DFT results

At the PBEsol level, In3Cu5O4 (C2, no. 5) (remark: without LO-TO splitting) shows a highest Γ-point phonon frequency of 659 cm⁻¹.

According to PBEsol, ordered Ge0.5Si0.5O2 (P-3m1, no. 164) has a calculated min. direct gap of 3.573 eV.

According to PBE+D3(BJ), VPtSe4 (C2/m, no. 12) (+1.2% biaxial strain in the (100) plane) has a net spin moment of 0.21 Bohr magnetons per atom.

According to LDA, VC (P-6m2) (-1% biaxial strain in the (0001) plane) has a net spin moment of 0.00 Bohr magnetons per atom.

According to PBE, copper(II) gallate (Fd-3m, no. 227) (on the lattice of MnGa2O4) (remark: doubtful) has an electronic density of states near the Fermi level (within about 0.4 eV) of 0.485 states/eV per atom.

According to PBE, 6H-silicon carbide has a V/N of 10.5 A^3/atom. As measured, it has a volume of 10.36 Å³/atom (6-layer polytype, diffraction).

At the PBE level, fcc rhodium shows a vt (polycrystal) of 3.569 km/s and a θD from the mean sound velocity of 488.9 K. When it is measured, the transverse speed of sound is 3465 m/s (polycrystal, 293 K) and the Debye temperature is 480 K (compiled low-temperature limit).

According to PBEsol, Cs2TiF6 (P-3m1) (+1.5% biaxial strain in the (0001) plane, other dimensions held) has an ε(0) of 9.8.

According to PBEsol, HfPdSi2 (Pmc21, no. 26) has a V/N of 15.8 A^3/atom.

At the GFN1-xTB (tight binding) level, thiospinel CuTi2S4 (Fd-3m, no. 227) (+2% biaxial strain in the (001) plane) shows an electronic density of states near the Fermi level (within about 0.4 eV) of 1.028 states/eV per atom, a strain energy Es of 4.717 meV per atom and an average in-plane normal stress (+ tensile, − compressive) of 2.014 GPa.

At the MACE-MPA-0 (machine-learned potential) level, KScHf2O6 (Pmm2, no. 25) (remark: without LO-TO splitting) shows a highest Γ-point phonon frequency of 726 cm⁻¹.

At the PBE+D3(BJ) level, W2MoS3Se3 (Cm, no. 8) (+0.8% biaxial strain in the (001) plane) shows a maximum first-shell bond length around selenium of 2.534 Å and a strain perpendicular to the (001) plane of -0.214 %.

At the vdW-DF level, PdCuNiSn (F-43m, no. 216) (at 7.5 GPa) shows a V/N of 15.0 A^3/atom.

According to LDA, TaMoCSn (Pmm2) has an electronic density of states near the Fermi level (within about 0.2 eV) of 0.511 states/eV per atom and an avg. Fermi velocity vF of 3.736 10⁵ m/s.

According to GFN1-xTB (tight binding), In2GaAlN4 (Cm) has a V/N of 14.8 A^3/atom.

According to r²SCAN+rVV10, TiSi3O8 (Immm, no. 71) has a calculated band gap of 2.23 eV.